1. Ba2CuSe3 (space group P-6, no. 174): PBE magnetization M 0.13 μB per atom
2. Ni2H (space group R-3m), +1% uniaxial strain along [0001], other dimensions held: LDA magnetization M 0.12 μB per atom
3. CaPdCoP2 (space group I-4m2, no. 119): optB88-vdW magnetization M 0.00 μB per atom
4. FeNi (space group Pm-3m, no. 221), using the FePd cell parameters: PBEsol magnetization M 1.84 μB per atom [measured: unstrained Fe0.5Ni0.5 (alloy, Fm-3m): saturation moment per atom 1.69 μB (experimental value quoted from Swartzendruber et al.)]
5. FeCoB2 (space group Pmn2_1, no. 31): r²SCAN+rVV10 magnetization M 0.31 μB per atom
6. CaCu5-type YNi5: r2SCAN magnetization M 0.29 μB per atom
7. K2LiMnF6 (space group I4/mmm, no. 139): PBE+U magnetization M 0.00 μB per atom
8. MnCoNi2 (space group Pmmm), on the lattice of MnCoPt2: LDA magnetization M 0.00 μB per atom
9. EuCd2PSb (space group P3m1, no. 156): r2SCAN magnetization M 1.39 μB per atom
10. Cs2Mn6O13 (space group C2/m, no. 12): r2SCAN magnetization M 0.86 μB per atom
11. Ni2Pd (space group P-6m2, no. 187): PBEsol magnetization M 0.54 μB per atom
12. NiVAs2 (space group Pmn2_1, no. 31), uniaxial strain ∥ [100]: +1.6%: LDA magnetization M 0.02 μB per atom
13. hexagonal perovskite NaBa3Ru2O9: r2SCAN (remark: not the ground state) magnetization M 0.33 μB per atom
14. cobalt monoantimonide (CoSb) (space group P6_3/mmc, no. 194), using the CoAs cell parameters: r2SCAN magnetization M 0.00 μB per atom
15. BaFeF4 (space group Cmc2_1, no. 36): PBE+U magnetization M 0.00 μB per atom
16. L12 PtNi3 (space group Pm-3m), on the lattice of PtCu3: PBE magnetization M 0.64 μB per atom [measured: unstrained PtNi3 (Cu3Au type, Pm-3m): saturation moment per atom 0.415 μB (0 K, ordered state)]
17. ordered CuMnAs0.5Sb0.5 (space group P4mm, no. 99): r2SCAN magnetization M 0.02 μB per atom
18. Co3Cu3Cd2N2 (space group P-4m2, no. 115), +2.4% biaxial strain in (001), no Poisson relaxation: HSE03 magnetization M 0.47 μB per atom
19. PdNiAg2 (space group Pmmm, no. 47), ↑↓↑↓ spin stacking of (100) planes: PBEsol magnetization M 0.00 μB per atom
20. VSnPtSe6 (space group P3m1, no. 156): rev-vdW-DF2 magnetization M 0.14 μB per atom
21. Li4Cu2Mn3F18 (space group C2, no. 5): PBE+U magnetization M 0.33 μB per atom
22. CsRb2Fe2F7 (space group I4/mmm, no. 139): r2SCAN magnetization M 0.00 μB per atom
23. CaCl2-type vanadium(IV) oxide: PBEsol magnetization M 0.33 μB per atom
24. YReFe2Si2 (space group Cmmm, no. 65), using the YReRu2Si2 cell parameters: SCAN magnetization M 0.79 μB per atom